First-principles data

Calculations on GaAlSbAs in I212121 with HSE06@PBE yield a theoretical energy gap of 1.34 eV.

With DFT (LDA), we obtain for trigonal YSc2N3 in P-3m1 a formation enthalpy of -2.20 eV/atom.

With DFT (PBEsol), we obtain for tetragonal GeSiN2 in I-42d (remark: doubtful: it includes the strain energy of another functional's geometry) a formation enthalpy of -0.25 eV/atom.

Calculations on a (0001) slab of hexagonal niobium disilicide (6.6 Å thick) with DFT (PBEsol) yield a mean NN distance of 2.579 Å, a slab thickness d between the centres of the outermost atoms of 4.453 Å and a separation of the closest pair of atoms of 2.552 Å.

Calculations on a (110) slab of zinc blende copper(I) chloride (16.8 Å thick) with DFT (PBEsol) (remark: doubtful: the cells may differ in a second way, such as a distortion that only some of them made, so their differences needn't come from the stated change) yield an electron affinity (EA) of 4.04 eV.

Calculations on a neutral S-on-Se antisite in Ga4TeSeS2 in R3m (32-atom cell) with PBE+D3(BJ) yield a theoretical widest DOS gap near the Fermi level E_F of 0.309 eV and a theoretical energy separation between the highest filled and lowest empty states of 0.309 eV.

With DFT (PBEsol), we obtain for cubic Ag4I3Br in Pm-3m a formation enthalpy of -0.32 eV/atom.

With DFT (PBE), we obtain for C_N (site 1 of 3) in monoclinic Hf2Zr3N5 in C2/m (6.67% C-doped) a DOS within ~0.4 eV of E_F of 0.320 states/eV per atom.

With PBE0@PBE, we obtain for a (100) slab of tetragonal SnSi2Ge3 in I-4m2 (H-passivated thin film, t = 4.1 Å) a theoretical minimum vertical band gap of 2.854 eV.

With DFT (LDA), we obtain for a sheet of hexagonal niobium diselenide in P63/mmc (1 monolayer) a DOS within ~0.2 eV of E_F of 0.697 states/eV per atom.

Calculations on B_i[0] in rhombohedral SrLaFe2O6 in R32 (40-site supercell) with DFT (PBEsol) (remark: doubtful) yield a net spin magnetic moment per cell of 23.85 Bohr magnetons.

Calculations on Mg8SiGe3 in Pm-3m with WC yield an average volume per atom of 21.7 Å3/atom.

With AM05, we obtain for TaNbN2 in P-6 (remark: doubtful: it includes the strain energy of another functional's geometry) a formation enthalpy of -1.46 eV/atom.

With PBE+D3, we obtain for chalcopyrite cadmium tin phosphide in I-42d a formation enthalpy of -0.15 eV/atom. When it is measured, the formation enthalpy is -89.8 kJ/mol.

Calculations on the (11-20) surface of HfWN2 in P-6m2 (5.8 Å film) with DFT (PBEsol) yield a γ_surf of 2.70 J m⁻².

With DFT (LDA), we obtain for a sheet of 2H-NbS2 in P63/mmc (4 layers) a work function Φ of 6.35 eV.

With HSE06@PBE, we obtain for a sheet of Ge2Sb2Se5 in P-3m1 (1 layer) a theoretical energy gap of 0.88 eV.

Calculations on a sheet of Hf3ZrSe8 in P2/m (1 layer) with rev-vdW-DF2 yield a formation enthalpy of -1.31 eV/atom.

Calculations on alpha-GeSe in Pnma with rev-vdW-DF2 yield a cell length a of 11.00 Å, a b-axis length of 3.891 Å, a unit-cell parameter c of 4.381 Å, a mass density of 5.369 g/cm³, a mean NN distance of 2.589 Å and a mean Se–neighbor distance (3 nearest neighbors) of 2.603 Å. In the lab, it shows a = 10.818, b = 3.833, c = 4.388 Å (powder XRD, on the paper's own axes) and a density of 5.6 g/cm³ (orthorhombic, 298 K).

With PW91, we obtain for a (001) slab of δ-hafnium nitride (6.8 Å thick) a work function Φ of 2.36 eV. As measured, HfN (Fm-3m) has a work function of 3.7 eV.

Calculations on a (010) slab of α-tin monosulfide (4.0 Å thick) with DFT (PBE) yield a mean NN distance of 2.556 Å, a slab thickness d between the centres of the outermost atoms of 1.805 Å and a separation of the closest pair of atoms of 2.556 Å.

Calculations on Hg_Ga (site 1 of 2) in hexagonal Ga2AlN3 in P63mc (on 1 of 12 sublattice sites) with DFT (PBE) yield a cell length a of 3.205 Å, a unit-cell parameter c of 15.72 Å, a mean dopant–neighbour distance over the 4 closest atoms of 2.233 Å and an atomic volume change ΔΩ/Ω_0 of 2.297 %.

Calculations on a sheet of WTe2 in Pmn21 (2 layers) with PBE+D3(BJ) yield a mean NN distance of 2.747 Å, a distance between the outermost atomic planes of 11.05 Å and an average spacing between adjacent layers of 6.871 Å.

With PBE+D3(BJ), we obtain for Zr_i[0] in trigonal HfZrS3Se in P3m1 (24-site supercell) a maximum host-atom displacement of 2.698 Å.